compound, space group, system, theory, remark, result, experiment
Hf2Ru, P4/mmm, "(101)-oriented surface, slab thickness = 12.3 Å", PBEsol, -, density of states within about 0.2 eV of the Fermi energy 0.819 states/eV per atom, -
Ca2LaSbO6, P21/c, "(001)-oriented surface, slab thickness = 16.5 Å", PBEsol, "doubtful: the cells may differ in a second way, such as a distortion that only some of them made, so their differences needn't come from the stated change", surface formation energy 1.3 J m⁻², -
silver aluminum selenide, R-3m, -, HSE06, -, computed width of the largest electronic gap close to E_F 1.802 eV; computed highest occupied to lowest unoccupied eigenvalue gap 1.802 eV, AgAlSe2 (I-42d): band gap 2.55 eV
Ti5Pd, P4/mmm, "neutral Ti antisite on the Pd site, 24-atom supercell, Ti-rich conditions", PET-MAD-S 1.6 (machine-learned potential), -, energy of formation 0.7 eV, -
HgP2, P63/mmc, "(11-20)-oriented surface, slab thickness = 8.2 Å", r2SCAN, -, electron work function 4.7 eV, -
Ni2Si, P-62m, "In substituting for Si (11-fold site), 1 in 9", PBEsol, "doubtful: the average over energy may be far from the value at the Fermi level itself, and can even change the other way", density of states within about 0.4 eV of the Fermi energy 0.448 states/eV per atom, -
MgP2H10O10, P-1, "Te on the P site, on 1 of 4 sublattice sites", HSE06+D3(BJ), doubtful: it includes the strain energy of another functional's geometry, substitution energy E_sub 5.9 eV, -
FePd2Cu, P4/mmm, "neutral O at an interstitial site, 32-atom cell, μ_i = μ_i(pure element)", SOGGA11, doubtful: it includes the strain energy of another functional's geometry, energy of formation 1.7 eV, -